Simulation summary

cubic Ta₄N (Pm3̄m) by PBE -> bulk elastic modulus 249 GPa
cubic GaAlO₃ (Pm3̄m) by r²SCAN -> bulk elastic modulus 194 GPa
tetragonal MgZn₄O₅ (I4̄m2) by rigid-ion Morse (force field) -> bulk elastic modulus 145 GPa
monoclinic TiPtS₄ (P2/m) by PBE+D3(BJ) -> bulk elastic modulus 45 GPa
rhombohedral Al₆C₃As₂ (R3̄m) by MACE-MPA-0 (machine-learned potential) -> bulk elastic modulus 109 GPa
monoclinic Sr₂TeO₅ (C2/c) by SevenNet-0 (machine-learned potential) -> bulk elastic modulus 89 GPa
InN by PBE -> bulk elastic modulus 124 GPa [lab value: bulk modulus = 125.5 GPa (powder, x-ray diffraction in a diamond-anvil cell)]
tetragonal Ga₂AlP₃ (I4̄m2) by GFN1-xTB (tight binding) -> bulk elastic modulus 70 GPa
zinc-blende GaN by r²SCAN -> bulk elastic modulus 198 GPa [lab value: GaN (hexagonal, P63mc): bulk modulus = 188 GPa]
tetragonal MgTa₁₁Si₈ (P4/m) by PET-OMat-S (machine-learned potential) -> bulk elastic modulus 190 GPa
wurtzite CdSe by RPBE -> bulk elastic modulus 40 GPa [lab value: bulk modulus = 55 GPa]
hexagonal W₂AlN (P6₃/mmc) by PBEsol -> bulk elastic modulus 271 GPa